Calculated properties

At the DFT-r2SCAN level, AgBe15Ge16P32 (space group P-4, No. 81) shows a magnetic moment of 0.00 μB per atom. At the DFT-r2SCAN level, Ni5P4 (space group P63mc, No. 186) shows a magnetic moment of 0.00 μB per atom. At the r²SCAN+U level, Li3Ni5O10 (space group P1, No. 1) shows a magnetic moment of 0.00 μB per atom. At the DFT-r2SCAN level, Sr2GeO4 (space group P21/c, No. 14) shows a magnetic moment of 0.00 μB per atom. According to r²SCAN+rVV10, La4Te3S (space group R-3m, No. 166) has a magnetic moment of 0.00 μB per atom. According to DFT-r2SCAN, Hf3Zr2Ga3 (space group P63/mcm, No. 193) has a magnetic moment of 0.14 μB per atom. At the DFT-PBEsol level, NbW4Si10 (space group I4/mmm) shows a magnetic moment of 0.00 μB per atom. At the DFT-r2SCAN level, Pt11AlGe24 (space group P2/m, No. 10) shows a magnetic moment of 0.00 μB per atom. According to DFT-r2SCAN, Ca3Mg2Ni13 (space group R-3m) has a magnetic moment of 0.26 μB per atom. At the DFT-r2SCAN level, Y5Ga2Bi2 (space group Cmce, No. 64) (remark: the magnetic order is undecided) shows a magnetic moment of 0.11 μB per atom. At the DFT-r2SCAN level, ZnFeGaO4 (space group Imma, No. 74) shows a magnetic moment of 0.00 μB per atom. At the DFT-r2SCAN level, RaSrO2 (space group R-3m, No. 166) shows a magnetic moment of 0.00 μB per atom. According to r²SCAN+U+rVV10, CrOCl (space group Pmmn, No. 59) (remark: the magnetic order is undecided) has a magnetic moment of 1.00 μB per atom. At the DFT-r2SCAN level, MgSe2O5 (space group Pbcn, No. 60) shows a magnetic moment of 0.00 μB per atom. At the HSE06+D3 level, Cu2ZnSiTe2S2 (space group C2, No. 5) shows a magnetic moment of 0.00 μB per atom. According to r²SCAN+rVV10, Cd5In2Se8 (space group I-4m2, No. 119) has a magnetic moment of 0.00 μB per atom. According to r²SCAN+rVV10, Sn15TaTe16 (space group R3m, No. 160) has a magnetic moment of 0.09 μB per atom. According to DFT-r2SCAN, Tb2Pd2In (space group P4/mbm, No. 127) (remark: 4f moments left out) has a magnetic moment of 0.00 μB per atom. In experiments on it, the saturation moment per atom is 3.82 μB (in a saturating field, 2 K, magnetisation up to 14 T along the easy c axis). At the r²SCAN+rVV10 level, Na6Zn4O6(O2) (space group P-1, No. 2) shows a magnetic moment of 0.00 μB per atom. According to r²SCAN+rVV10, ZrSn3 (space group Pm-3m, No. 221) has a magnetic moment of 0.00 μB per atom. At the r²SCANh level, NaV3O7 (space group Pnma, No. 62) shows a magnetic moment of 0.00 μB per atom. According to DFT-r2SCAN, Mn3Co4Ga (space group I4/mmm, No. 139) has a magnetic moment of 1.52 μB per atom. According to DFT-r2SCAN, Pd2GaTe (space group Pmc21, No. 26) has a magnetic moment of 0.00 μB per atom. At the DFT-r2SCAN level, Rh5Pt2 (space group C2/m) shows a magnetic moment of 0.00 μB per atom. According to r²SCAN+rVV10, BiScS3 (space group Pnma) has a magnetic moment of 0.00 μB per atom. According to r²SCAN+rVV10, alpha-Ti (space group P63/mmc) has a magnetic moment of 0.00 μB per atom. According to DFT-r2SCAN, Y2ScIn (space group P21/m, No. 11) has a magnetic moment of 0.00 μB per atom. According to DFT-r2SCAN, MnFe3Si8 (space group P4/mmm, No. 123) (remark: the magnetic order is undecided) has a magnetic moment of 0.10 μB per atom. At the DFT-r2SCAN level, ZrAg2Si2 (space group I4/mmm) shows a magnetic moment of 0.00 μB per atom. According to DFT-r2SCAN, Cu2SiO4 (space group I41/amd, No. 141) has a magnetic moment of 0.00 μB per atom. According to DFT-r2SCAN, Pd3Ag4 (space group R-3m, No. 166) has a magnetic moment of 0.00 μB per atom. According to DFT-r2SCAN, TlSc11Al12N24 (space group Pm, No. 6) has a magnetic moment of 0.00 μB per atom.